We ran PBE on rutile tin(IV) oxide ([001] axis strained uniaxially by -0.75%) and found that its volume is 12.6 Å³/atom. Measurements on unstrained SnO2 (P42/mnm) find a volume of 11.91 Å³/atom (diffraction).
When trigonal caesium antimony bromide is calculated with r²SCAN, the volume is 38.5 Å³/atom. As measured, Cs3Sb2Br9 (P-3m1) has a volume of 37.80 Å³/atom (diffraction).
When Mo2RhPt [Pmm2] (-0.8% biaxial strain in the (100) plane) is calculated with PBEsol, the volume is 14.6 Å³/atom.
When orthorhombic SnSi₃O₈ [Immm, #71] is calculated with r2SCAN+D3(BJ)-ATM, the volume is 8.8 Å³/atom.
When orthorhombic SnHfO₄ [Pnc2, #30] is calculated with PBEsol, the volume is 12.0 Å³/atom.
When ScGa2AlN4 [Pm] is calculated with PET-OMAD-S (machine-learned potential), the volume is 11.8 Å³/atom.
When rhombohedral ScSb₃Se₄Te₂ [R3m, #160] is calculated with PBE+D3(BJ), the volume is 27.2 Å³/atom.
We ran Vashishta (force field) on low cristobalite (silicon(IV) oxide) ([110] axis strained uniaxially by +2%) and found that its volume is 13.7 Å³/atom. As measured, unstrained SiO2 (P41212) has a volume of 14.40 Å³/atom (338 K, diffraction).